trigonal Mg$_{2}$SiO$_{4}$ [P-3m1], +1% biaxial strain parallel to (0001) / rigid-ion Morse (force field) / energy relative to the unstrained cell: 1.342 meV/atom / mean in-plane stress, positive in tension: 1.950 GPa
In5GaP5Sb [Pmm2] / PET-MAD-S 1.6 (machine-learned potential) / shear modulus (Hill average): 29.45 GPa / Young's modulus (Hill average): 76.28 GPa / Poisson's ratio (Hill average): 0.295 / Vickers hardness (empirical estimate): 4.447 GPa / longitudinal speed of sound in a polycrystal: 4.555 km/s / transverse speed of sound in a polycrystal: 2.456 km/s
Sc2Se3 [P21/m] / DFT (PBEsol) (remark: doubtful) / mean electronic relative permittivity: 9.625 / mean lattice thermal conductivity at 300 K: 3.561 W/(m K) / mean lattice thermal conductivity at 300 K with a single isotope of each element: 3.608 W/(m K) / long-wavelength refractive index (mean over directions): 3.102
tetragonal ordered Ta$_{0.25}$Nb$_{0.75}$ [P4/nmm] / r2SCAN meta-GGA / resistivity at 300 K: 22.2 μΩ cm
KBrF2 [P63/mmc] / rMGGAC / hole mass (harmonic mean over directions): 2.497 m_e
tetragonal La$_{4}$Ni$_{2}$Zn$_{2}$BC [I4/mmm] / MACE-MPA-0 (machine-learned potential) / volume: 21.6 Å³ per atom
orthorhombic Ge$_{4}$SSe$_{2}$Te [Cmmm] / WC / computed band gap: 0.00 eV
TiSn2S3Se3 [P3m1], on the lattice of ZrSn2S3Se3 / r2SCAN+D3(BJ) / mean distance to the nearest neighbour: 2.592 Å / mean distance from the Ti site to its 6 nearest neighbours: 2.548 Å
rhombohedral Bi$_{2}$Te$_{3}$ [R-3c] / HSE06 hybrid DFT / volume: 37.9 Å³ per atom [observed: Bi2Te3 (R-3m): volume 33.95 Å³/atom (diffraction)]
orthorhombic CoO [Cmc2$_{1}$] / DFT (PBEsol) / volume: 10.5 Å³ per atom [observed: CoO (Fm-3m): volume 9.65 Å³/atom (diffraction)]
rhombohedral Sn$_{3}$MgSSe$_{3}$ [R3m], same cell size and shape as Sn$_{3}$CdSSe$_{3}$ / r2SCAN meta-GGA / computed smallest direct gap: 0.551 eV
trigonal Zn$_{6}$S$_{3}$Se$_{2}$Te [P3m1] / HSE06 hybrid DFT / computed smallest direct gap: 1.241 eV / hole mass (harmonic mean over directions): 0.329 m_e
trigonal Mg$_{3}$Mn$_{2}$HgSe$_{6}$ [P3m1] / MACE-MPA-0 (machine-learned potential) (remark: not the ground state) / formation energy: -0.81 eV per atom
orthorhombic SrAg$_{2}$GeS$_{4}$ [I222] / PET-OMat-S (machine-learned potential) / shear modulus (Hill average): 15.05 GPa / Young's modulus (Hill average): 40.02 GPa / Poisson's ratio (Hill average): 0.330 / longitudinal speed of sound in a polycrystal: 3.627 km/s / transverse speed of sound in a polycrystal: 1.827 km/s / elastic Debye temperature: 213.8 K
hexagonal CsDyS$_{2}$ [P6$_{3}$/mmc] / DFT (PBEsol) / density of states within about 0.2 eV of the Fermi level: 1.490 states/eV per atom / spin polarisation near the Fermi level: -100 % / largest spin moment on one atom: 4.820 μB
LaLuO3 [P63/mmc] / DFT (PBEsol) / formation energy: -3.51 eV per atom
tetragonal ordered InP$_{0.2}$As$_{0.8}$ [I-4m2] / rev-vdW-DF2 / volume: 28.5 Å³ per atom
beta-MoB [Cmcm], +1.6% biaxial strain in the (001) plane / r2SCAN meta-GGA / longest distance from B to its first shell of neighbours: 1.836 Å / strain normal to the (001) plane: -1.067 %
MgTe [Fm-3m] / r2SCAN meta-GGA / mean lattice thermal conductivity at 300 K: 5.108 W/(m K) / mean lattice thermal conductivity at 300 K with a single isotope of each element: 5.195 W/(m K)
CoGa2S4 [I-4] / LMBJ / largest spin moment on one atom: 2.568 μB
YPdCdGe2 [I-4m2] / MACE-MPA-0 (machine-learned potential) / volume: 19.8 Å³ per atom
tetragonal InGa$_{2}$AsBi$_{2}$ [I-4m2], same cell size and shape as InGa$_{2}$AsSb$_{2}$ / HSE06 hybrid DFT / density of states within about 0.2 eV of the Fermi level: 0.013 states/eV per atom
TaSi5Mo2Ru4 [I4/mmm] / PET-OMAD-S (machine-learned potential) / elastic constant C44: 102.4 GPa / Poisson's ratio (Hill average): 0.326 / longitudinal speed of sound in a polycrystal: 6.285 km/s / transverse speed of sound in a polycrystal: 3.192 km/s / elastic Debye temperature: 449.6 K
AgP3O6 [P2/m] / DFT (PBEsol) / volume: 14.2 Å³ per atom